{"formula": "GeBi4Te7", "sg": "#164", "xc": "DFT (LDA)", "calculated E_gap [eV]": 0.4, "observed": "band gap = 0.22 eV (0 K, intrinsic conductivity against temperature)"}
{"formula": "ZnSnN2", "sg": "P-6m2", "xc": "optB88-vdW", "density of states N(E) averaged over approximately EF ± 0.2 eV [states/eV per atom]": 0.300}
{"formula": "ScGaN2", "sg": "P4/mmm", "case": "+4.5% biaxial strain in the (001) plane", "xc": "DFT (r2SCAN)", "total energy per atom referenced to zero strain [meV per atom]": 42.48, "average of the two in-plane principal stresses (tension taken as positive) [GPa]": 13.09}
{"formula": "CsReS4", "sg": "I41/amd", "xc": "hybrid DFT (HSE06)", "calculated E_gap [eV]": 1.8}